DFT results

intermetallic Mn3Sn (P63/mmc)
functional: r2SCAN+rVV10
magnetization M: 2.76 μB per atom

intermetallic Ru2Al2Co (R3m), on the lattice of Ru2Rh2Co
functional: BEEF-vdW
magnetization M: 0.17 μB per atom

gadolinium oxide chloride (P4/nmm), +1.5% uniaxial strain along [001]
functional: HSE06
magnetization M: 2.33 μB per atom

thallium iron chloride (TlFeCl6) (R-3)
functional: PBEsol
magnetization M: 0.62 μB per atom

W2VSe4Te2 (P3m1), -1% biaxial strain in the (0001) plane
functional: HSE06+D3(BJ)
magnetization M: 0.11 μB per atom

intermetallic WCo2Ni (I4/mmm), at 5 GPa
functional: LAK
magnetization M: 0.00 μB per atom

intermetallic CoNi4Cu3 (P2/m), +2% biaxial strain in the (001) plane
functional: HISS
remark: doubtful: the cells may be in different spin or electronic states, so their differences needn't come from the stated change
magnetization M: 0.69 μB per atom

intermetallic Ni2Gd (Fd-3m)
functional: PBEsol
magnetization M: 2.34 μB per atom
measured: saturation moment per atom = 2.37 μB (C15 Laves (MgCu2 type))

Co5PdNi2 (R3m)
functional: SOGGA
magnetization M: 1.23 μB per atom

intermetallic UFeSn (P-62m)
functional: PBEsol+SOC
remark: doubtful
magnetization M: 0.00 μB per atom

cupric chloride, two-dimensional structure, +2.4% uniaxial strain in its plane, at right angles to a shortest lattice vector, other dimensions held
functional: PBEsol
magnetization M: 0.32 μB per atom

chromium ditelluride (Pnnm), -1% biaxial strain in the (001) plane
functional: OFR2
remark: not the ground state
magnetization M: 0.00 μB per atom
measured: unstrained CrTe2 (P-3m1): saturation moment per atom = 0.7 μB (magnetisation)